Calculated properties

[r2SCAN+rVV10] B3AlP3As (Pmm2): ΔEf = -0.29 eV per atom
[rMS-RPBEl] Al2GaN2As (I4mm): calculated energy band gap = 0.00 eV
[optB86b-vdW] FePtPd2 (P3m1), parallel spin configuration: atomic volume = 14.4 A^3/atom
[DFT (PBEsol)] Ga5ScN6 (Pmm2), same cell size and shape as Ga5AlN6: bulk modulus B = 222 GPa
[SCAN] Mo3Cr2 (P4/mmm) (remark: doubtful: it includes the strain energy of another functional's geometry): ΔEf = 0.07 eV per atom
[r2SCAN meta-GGA] Ag2ZnSnS3Te (Cm): ΔEf = -0.41 eV per atom
[r2SCAN meta-GGA] Ag2CuNTe4 (I-42m): atomic volume = 25.9 A^3/atom
[SG4] Zr6AgAu (Pm-3), on the lattice of Ti6AgAu: DOS within ~0.2 eV of EF = 1.028 states/eV per atom
[r2SCAN meta-GGA] Cu2TiSe2Te (Imm2), -3% biaxial strain in the (001) plane: atomic volume = 22.9 A^3/atom
[PET-MAD-S 1.6 (machine-learned potential)] ordered Hg0.4Zn0.6S0.2Se0.8 (R3m) (remark: without LO-TO splitting): top zone-centre optical mode = 306 cm-1
[HSE06 hybrid DFT] monoclinic ZrO2: calculated min. direct gap = 5.265 eV [observed: smallest direct gap = 5.3 eV (monoclinic, electron energy loss spectroscopy)]
[r2SCAN+rVV10] Ti2Ir7 (Fmmm): DOS within ~0.2 eV of EF = 0.947 states/eV per atom